Formula, Symmetry, Case, Functional, Remark, Result, expt.
MnPt4Ni5, P4/m, -, DFT (PBEsol), doubtful, ΔE_f -0.04 eV per atom, -
monoclinic RhSn, No. 12, -, WC, -, R at 589 nm 53.26 %; n at 589 nm 3.210; extinction coefficient κ (λ = 589 nm) 3.122; n at 193 nm 1.483; extinction coefficient κ (λ = 193 nm) 2.512, -
trigonal Hf₄TaSe₈Te₂, No. 156, -, PET-OMAD-S (machine-learned potential), doubtful: it includes the strain energy of another functional's geometry, ΔE_f -1.09 eV per atom, -
monoclinic Cr₃FeCo₄, No. 10, -, r2SCAN meta-GGA, "doubtful: a missing or small moment may come from starting with too little spin, or none", ΔE_f 0.35 eV per atom, -
tetragonal MnFeGe₂, No. 123, (100) plane strained biaxially by -1.5%, MACE-MPA-0 (machine-learned potential), -, strain energy per atom 2.808 meV per atom; mean in-plane stress σ_∥ (positive = tensile) -2.542 GPa, -
orthorhombic Mn₅Ga, No. 65, -, optB86b-vdW, -, theoretical band gap E_g 0.00 eV, -
monoclinic ordered HfV₃Si₀.₅Ge₁.₅, No. 5, -, r2SCAN meta-GGA, -, calculated density 8.341 g/cm^3; mean nearest-neighbour distance 2.530 Å; a-axis lattice constant 8.589 Å; unit-cell parameter b 8.249 Å; lattice constant c 5.106 Å; lattice angle β of the conventional cell 90.03 degrees, -
tetragonal CsCoC₄O₄, No. 82, (001) plane strained biaxially by -1.5%, DFT (PBEsol), -, V/N 18.5 Å³/atom, -
tetragonal Hf₅Te₄, No. 87, "(001) in-plane biaxial strain of +1%, no out-of-plane cell relaxation", DFT (PBEsol), -, theoretical band gap E_g 0.00 eV, -
rhombohedral LaOH, No. 166, -, RS-DDH, -, theoretical band gap E_g 4.62 eV, -
trigonal NbVInC, No. 164, -, SevenNet-l3i5 (machine-learned potential), -, V/N 14.9 Å³/atom, -
triclinic C₂₄H₁₀F₂₄N₁₀Rh₂, No. 2, external pressure of 0.5 GPa, rVV10, -, lowest zone-center optical phonon frequency (negative if imaginary) 18.69 cm⁻¹, -
Hf5Au3, P4/mmm, -, r2SCAN meta-GGA, -, ΔE_f -0.46 eV per atom, -
Fe5Ga2Al, I4/mmm, spins ferromagnetic, DFT-LDA, -, density of electronic states g(E) within roughly 0.2 eV on either side of the Fermi level 1.191 states/eV per atom; spin polarisation near the Fermi level -45.18 %; largest atomic spin magnetic moment 2.404 μB, -
rhombohedral Ru₃Co₂Al₅, No. 166, -, r2SCAN meta-GGA, -, R at 589 nm 41.63 %; n at 589 nm 2.971; extinction coefficient κ (λ = 589 nm) 2.143; n at 193 nm 2.533; extinction coefficient κ (λ = 193 nm) 1.468, -
rhombohedral MoPd₄, No. 166, -, MACE-MPA-0 (machine-learned potential), -, shear modulus (VRH average) 59.41 GPa; Young's modulus E in the Hill approximation 159.9 GPa; elastic stiffness coefficient c11 270.3 GPa; elastic stiffness coefficient c12 141.5 GPa; elastic stiffness coefficient c13 101.8 GPa; elastic stiffness coefficient c33 320.9 GPa, -
MoReSe₄, -, "free-standing 2D crystal, uniaxial Δa/a_0 = +1% at fixed transverse dimensions, with a the shortest lattice vector", WC, -, theoretical band gap E_g 0.00 eV, -
orthorhombic ordered ScSe₀.₂S₀.₈, No. 71, -, PET-OMAD-S (machine-learned potential), -, V/N 17.5 Å³/atom, -
Ti5W4Al, P4/mmm, -, SevenNet-l3i5 (machine-learned potential), -, lowest zone-center optical phonon frequency (negative if imaginary) 48.12 cm⁻¹, -
monoclinic Mn₂Hf₃Si₄, No. 12, (001) plane strained biaxially by +1.5%, r2SCAN meta-GGA, doubtful, strain energy per atom 7.336 meV per atom, -
tetragonal Zr₃Ni₄, No. 139, -, DFT (PBEsol), -, V/N 15.1 Å³/atom, -
InHCl2, P21/m, -, HSE06 hybrid DFT, -, theoretical smallest direct gap 3.215 eV, -
trigonal Mo₂IrO₆, No. 164, -, r2SCAN+SOC, not the ground state, density of electronic states g(E) within roughly 0.2 eV on either side of the Fermi level 0.178 states/eV per atom; largest atomic spin magnetic moment 1.784 μB; maximum magnitude of the site-projected orbital moment 0.058 μB, -
W2Re2S3Te5, P3m1, -, rVV10, -, V/N 23.2 Å³/atom, -
orthorhombic Nb₃Co₃Pt₂, No. 25, in the Mo₃Co₃Pt₂ lattice, PBEsol+DMFT, -, theoretical band gap E_g 0.00 eV, -
monoclinic TlH₃Cu₂S₂O₁₀, No. 12, -, SevenNet-0 (machine-learned potential), without LO-TO splitting, highest optical phonon frequency at Γ 3532 cm⁻¹, -
orthorhombic Cu₃In₂Ag, No. 38, -, vdW-DF-C09, -, density of electronic states g(E) within roughly 0.2 eV on either side of the Fermi level 0.248 states/eV per atom, -
Ga2Al2PAs3, P3m1, "+2% uniaxial strain along [0001], other dimensions held", LC-ωPBE, -, theoretical smallest direct gap 6.684 eV; strain energy per atom 4.800 meV per atom; longitudinal stress in uniaxial tension (+) or compression (−) 3.835 GPa, -
tetragonal Fe₃Ru₄Si, No. 139, -, PET-OMat-S (machine-learned potential), -, "shear modulus (VRH average) 106.0 GPa; Young's modulus E in the Hill approximation 269.7 GPa; maximum zone-centre phonon frequency ω_max of the modelled cell 322.6 cm⁻¹; VRH Poisson's ratio 0.272; speed of sound (longitudinal, polycrystalline) 5.933 km s⁻¹; transverse acoustic velocity v_T in polycrystalline form 3.318 km s⁻¹", -
Mg2Sc2Pt3, R-3m, +3% biaxial strain in the (0001) plane, r2SCAN meta-GGA, -, V/N 19.2 Å³/atom, -
tetragonal Rb₂GeClBr₅, No. 107, (001) plane strained biaxially by +2.4%, PBEsol+D3, -, electron effective mass 0.46 m_e, -
hexagonal PbTe, No. 194, uniaxially strained by +1% along [0001], DFT (PBEsol), -, V/N 34.0 Å³/atom, unstrained PbTe (Fm-3m): volume 33.60 Å³/atom (diffraction)